Computed values

Q: What does r2SCAN give for RbFeCl3 (P63/mmc)?
A: The magnetic moment per atom is 0.80 μB/atom.

Task: estimate the SevenNet-0 (machine-learned potential) result for NaCl-type sodium hydride.
Answer: volume per atom 14.0 Å³ per atom
Measurements on it find a volume of 14.53 Å³/atom (diffraction).

Q: What does PET-OMAD-S (machine-learned potential) give for YSc2AlN4 (Cm)?
A: The G_VRH is 126.6 GPa, the Young's modulus E in the Hill approximation is 306.7 GPa, the Poisson's ratio (Hill) is 0.211, the longitudinal sound speed in the polycrystalline material is 8.493 km s⁻¹, the v_t (polycrystal) is 5.140 km s⁻¹ and the Θ_D (elastic) is 752.9 K.

Task: estimate the PBE result for WMo2Si6 (C222).
Answer: lowest zone-centre optic mode frequency (negative when imaginary) 168.3 cm⁻¹

Task: estimate the PBEsol result for Zn5HgS6 (P3m1).
Answer: calculated minimum direct band gap 0.959 eV

Q: What does PBE+U give for LaLuCr2O6 (Pmc21)?
A: The volume per atom is 11.7 Å³ per atom.

Q: What does PBEsol give for Nd2HgSnO6 (P4/mmm)?
A: The N(E) within ~0.2 eV of E_F is 0.765 states/eV per atom, the spin polarisation near the Fermi level is 92.87 % and the max. atomic spin moment m_s is 3.146 Bohr magnetons.

Task: estimate the PBE+D4 result for InGaSeTe (R3m) (+1.5% biaxial strain in the (0001) plane) (remark: without LO-TO splitting).
Answer: highest-frequency Γ mode without LO–TO splitting 246 cm⁻¹

Task: estimate the r2SCAN+rVV10 result for NiPS3 (nickel hexathiohypodiphosphate) (C2/m) (+1.5% biaxial strain in the (001) plane, other dimensions held).
Answer: calculated bandgap energy 1.47 eV
Experimentally, unstrained NiPS3 (monoclinic, C2/m) has an optical gap of 1.6 eV.

Task: estimate the GFN1-xTB (tight binding) result for ordered Si0.5Ge0.25Sn0.25 (Pmm2) (+3% shear strain between [100] and [001]) (remark: without LO-TO splitting).
Answer: highest-frequency Γ mode without LO–TO splitting 458 cm⁻¹

Q: What does r2SCAN give for NaLiSn4As4 (P2/m) (-0.8% biaxial strain in the (001) plane)?
A: The longest As bond length in the first coordination shell is 3.012 Å and the strain perpendicular to the (001) plane is 0.489 %.

Q: What does MACE-MPA-0 (machine-learned potential) give for Mn2FeNi (P4/mmm) (-0.75% uniaxial strain along [110])?
A: The energy difference ΔE with respect to the unstrained lattice is 0.221 meV/atom and the applied uniaxial stress (σ > 0 for tension) is -0.769 GPa.

Q: What does PET-OMat-S (machine-learned potential) give for BaCa2As2 (P-3m1)?
A: The C44 is 27.39 GPa.

Q: What does r2SCAN give for TaNb7C4N4 (C2) (+1.6% biaxial strain in the (001) plane)?
A: The longest Ta bond length in the first coordination shell is 2.250 Å and the strain perpendicular to the (001) plane is -1.207 %.

Task: estimate the PBE result for Li2Ag (P6/mmm).
Answer: Θ_D (elastic) 238.1 K

Q: What does PBEsol give for Sb2O3 (antimony sesquioxide) (Pccn)?
A: The calculated minimum direct band gap is 1.838 eV.
In experiments on it, the optical gap is 3.3 eV (orthorhombic).

Task: estimate the PBEsol result for AuCuSn2 (P3m1) (-1% uniaxial strain along [0001]).
Answer: volume per atom 20.2 Å³ per atom

Task: estimate the LDA result for InAl2Sb3 (P3m1).
Answer: electron effective mass 0.15 mₑ

Task: estimate the PBE result for AgLiTa2O6 (Cmmm) (remark: without LO-TO splitting).
Answer: highest-frequency Γ mode without LO–TO splitting 859 cm⁻¹

Q: What does PBE give for Ni2MoWSi8 (C222)?
A: The density is 6.458 g/cc, the mean nearest-neighbor separation is 2.551 Å, the a-axis length is 8.002 Å, the lattice parameter b is 8.996 Å, the cell parameter along the c axis is 4.442 Å and the Ni-site bond length averaged over the 14 nearest neighbours is 2.779 Å.

Q: What does MACE-MPA-0 (machine-learned potential) give for Ba2ScSbO6 (P4/mmm) (P4/mmm order with 33% unlike pairs)?
A: The volume per atom is 14.5 Å³ per atom.

Task: estimate the revPBE result for Zn5Sn (R32).
Answer: volume per atom 18.5 Å³ per atom

Task: estimate the revPBE result for SnSiO4 (I41/a).
Answer: calculated bandgap energy 1.78 eV

Task: estimate the PBE0@PBE result for cubic K2SnBr6 (Fm-3m).
Answer: calculated minimum direct band gap 2.993 eV